Tl2CoPdCl6 (Fm-3m) by r²SCAN+U -> V/N 24.0 A^3/atom
BiBO3 (R3, No. 146) by r²SCAN+rVV10 -> V/N 13.1 A^3/atom; vs measured: BiBO3 (P21/c): volume 13.07 Å³/atom (diffraction)
Zr4NiGa (I422, No. 97) by r2SCAN -> V/N 19.3 A^3/atom
V5C3H2 (R-3m) by r2SCAN -> V/N 8.5 A^3/atom
PdSeS (Cm, No. 8) by r²SCAN+rVV10 -> V/N 19.4 A^3/atom
LaNiGa2 (Cmmm, No. 65) by r²SCAN+rVV10 -> V/N 19.5 A^3/atom
AuTl5Te2 (I4/mcm, No. 140), NM calculation by r2SCAN -> V/N 31.9 A^3/atom
LaCuS2 (P2_1/c, No. 14) by PBE -> V/N 20.9 A^3/atom; vs measured: volume 20.86 Å³/atom (diffraction)